First-principles data

r2SCAN meta-GGA predicts that L12 VIr<sub>3</sub> has a volume of 13.9 Å³/atom. In the lab, it shows a volume of 13.83 Å³/atom (diffraction).
GGA-PBEsol gives CsCuF<sub>3</sub> in I4/mcm a volume of 16.3 Å³/atom.